Ba2ZrTiO6 (P4/mmm), -0.8% biaxial strain in the (100) plane by rigid-ion Morse (force field) → mean atomic volume 13.6 Å3/atom
PBr3 (P63), -1% biaxial strain in the (0001) plane by r2SCAN+D3(BJ) → strain energy per atom 0.263 meV/atom, half-trace of the in-plane stress tensor (compression negative) -0.109 GPa
L10 FeNi, (001) biaxial strain, ε = +1% by RPBE → net magnetization 1.65 μB/atom [observed: unstrained FeNi (alloy, Fm-3m): saturation moment per atom = 1.64 μB (magnetic induction)]
BiCl$_6$K$_3$ (Fm$\bar{3}$m) by rSCAN (remark: doubtful: it includes the strain energy of another functional's geometry) → E$_{form}$ -1.72 eV per atom
GeF$_2$ (germanium difluoride) (P2$_1$2$_1$2$_1$) by HSE06@PBE → calculated band gap E$_g$ 5.16 eV
CCu$_3$S (Pmmm) by PET-OMAD-S (machine-learned potential) → bulk modulus B$_0$ 116 GPa
TaNbC2 (P-6m2), on the lattice of TaNbN2 by RPBE → D(E) averaged from about 0.2 eV below to about 0.2 eV above E$_F$ 0.718 states/eV per atom, mean Fermi speed 3.966 10⁵ m/s
CoCu (P3m1) by GGA-PBE → D(E) averaged from about 0.2 eV below to about 0.2 eV above E$_F$ 0.720 states/eV per atom, spin polarisation near the Fermi level -52.68 %, maximum site-projected spin moment 1.690 μ_B
Hf5As5O2 (C2/m) by MACE-MPA-0 (machine-learned potential) (remark: without LO-TO splitting) → highest-frequency Γ mode without LO–TO splitting 409 cm-1
NiCoIn (P3m1) by SevenNet-0 (machine-learned potential) → E$_{form}$ 0.06 eV per atom
IrScSi$_3$ (I4mm), uniaxial strain ε = +4.5% along [110] by GGA-PBE → D(E) averaged from about 0.2 eV below to about 0.2 eV above E$_F$ 0.324 states/eV per atom, strain energy per atom 9.165 meV/atom, σ (uniaxial, tension positive) 4.039 GPa
ordered MnSe$_{0.5}$Te$_{0.5}$ (P$\bar{6}$m2), (0001) biaxial strain, ε = +1.2% by GGA-PBE → lattice constant a 3.968 Å, lattice parameter c 6.279 Å, calculated density 6.138 g/cm³, mean distance to the closest neighbouring atom 2.748 Å, smallest first-neighbour distance of tellurium 2.839 Å, longest Te bond length in the first coordination shell 2.839 Å
1T-hafnium diselenide, [11$\bar{2}$0] axis strained by -1.5%, remaining dimensions unchanged by PBE+D3(BJ) → lowest q = 0 optical phonon frequency ν$_{opt}$ (minus sign if imaginary) 98.59 cm-1
Bi$_2$SnTe$_4$ (I$\bar{4}$m2), uniaxial strain ε = -0.5% along [001] by HSEsol → calculated band gap E$_g$ 0.00 eV
ordered Cd$_{0.2}$Hg$_{0.2}$Zn$_{0.6}$Te (Cm), uniaxial strain ε = +1% along [001] by GGA-PBEsol → longest Hg bond length in the first coordination shell 2.812 Å, mean lateral strain ε$_{lat}$ -0.378 %
S$_4$Se$_4$Sn$_3$Ti (C2/m) by WC (remark: doubtful: it includes the strain energy of another functional's geometry) → E$_{form}$ -0.54 eV per atom
BN (boron nitride) (P6$_3$/mmc), (0001) biaxial strain, ε = +2% by GFN1-xTB (tight binding) → lowest q = 0 optical phonon frequency ν$_{opt}$ (minus sign if imaginary) 20.75 cm-1
S$_3$SeSnTa, ultrathin sheet, biaxial strain ε$_∥$ = +2% by MS2 → D(E) averaged from about 0.2 eV below to about 0.2 eV above E$_F$ 0.353 states/eV per atom
LuNi2Si2 (I4/mmm) by MACE-MPA-0 (machine-learned potential) → mean atomic volume 14.7 Å3/atom
MoReTe$_4$ (Pm) by LDA (remark: doubtful: it includes the strain energy of another functional's geometry) → E$_{form}$ -0.05 eV per atom
MgO$_2$Sn, ultrathin sheet by GGA-PBEsol → lowest q = 0 optical phonon frequency ν$_{opt}$ (minus sign if imaginary) 191.6 cm-1
Fe$_7$Hg$_4$In$_{12}$Pr$_2$ (Cmmm) by GGA-PBE → lattice constant a 12.38 Å, cell length b 20.10 Å, lattice parameter c 4.409 Å
ZrWSe2S2 (P3m1) by r2SCAN+rVV10 (remark: doubtful) → D(E) averaged from about 0.2 eV below to about 0.2 eV above E$_F$ 0.170 states/eV per atom
beta-silicon nitride (P6$_3$/m), under biaxial strain of +1.5% in the (0001) plane, other dimensions fixed by GFN1-xTB (tight binding) → strain energy per atom 7.398 meV/atom, half-trace of the in-plane stress tensor (compression negative) 6.758 GPa
Cd3SnS2Se2 (P3m1) by HSE06 → calculated band gap E$_g$ 1.57 eV
C$_3$Ta$_2$Zr (P2$_1$/m), uniaxial strain ε = -0.5% along [001] by r²SCAN → D(E) averaged from about 0.4 eV below to about 0.4 eV above E$_F$ 0.272 states/eV per atom, strain energy per atom 0.414 meV/atom, σ (uniaxial, tension positive) -2.343 GPa
trigonal selenium (P3$_2$21), (11$\bar{2}$0) biaxial strain, ε = -1% by PBE+D3(BJ) → lowest q = 0 optical phonon frequency ν$_{opt}$ (minus sign if imaginary) 127.9 cm-1
Li$_2$Pt (P6$_3$/mmc) by GGA-PBE → D(E) averaged from about 0.2 eV below to about 0.2 eV above E$_F$ 0.152 states/eV per atom
WMoO4 (Cm), at 2 GPa by rev-vdW-DF2 (remark: doubtful) → effective mass of electrons 0.64 m_e
Al$_2$BiLaO$_6$ (P4/mmm) by SevenNet-0 (machine-learned potential) → Hill shear modulus 108.1 GPa, VRH Young's modulus 274.3 GPa, second-order elastic constant C$_{11}$ 309.7 GPa, second-order elastic constant C$_{12}$ 136.3 GPa, second-order elastic constant C$_{13}$ 138.8 GPa, second-order elastic constant C$_{33}$ 331.9 GPa
La3Ti2N3O4 (I-4m2), -2% uniaxial strain along [110] by MACE-MPA-0 (machine-learned potential) → strain energy per atom 4.027 meV/atom, σ (uniaxial, tension positive) -4.800 GPa
cubic LaAlO3 (Pm-3m), +2% biaxial strain in the (001) plane, other dimensions held by PET-MAD-S 1.6 (machine-learned potential) → lowest q = 0 optical phonon frequency ν$_{opt}$ (minus sign if imaginary) 118.4 cm-1